1. SrCu₉Ge₄ (I4/mcm, no. 140): r2SCAN meta-GGA volume per atom 14.3 A^3/atom [experiment: volume = 14.55 Å³/atom (diffraction)]
2. wurtsalt ZnZrN₂: SCAN volume per atom 12.2 A^3/atom
3. W₃₁Cd (Fm3̄m, no. 225): DFT-LDA volume per atom 15.5 A^3/atom
4. Y3AgN (Pm-3m): r2SCAN meta-GGA volume per atom 22.0 A^3/atom
5. CuMg₂GaS₄ (Pmn2₁, no. 31): r²SCAN+rVV10 volume per atom 20.4 A^3/atom
6. Fe₃PtSb₈ (P2/m, no. 10): r2SCAN meta-GGA volume per atom 21.7 A^3/atom
7. Sm₂Pd₂Cd (P4/mbm, no. 127): r²SCAN+rVV10 volume per atom 22.4 A^3/atom
8. CdZnO2 (I-42d): r2SCAN meta-GGA volume per atom 13.8 A^3/atom